Eu2SiN3 (Cmce): theory against experiment

### Volume
| source | value | notes |
|---|---|---|
| r2SCAN+rVV10 | 13.79 Å³/atom | calculated |
| DFT-r2SCAN | 13.94 Å³/atom | calculated |
| experiment | 13.94 Å³/atom | 200 K, diffraction |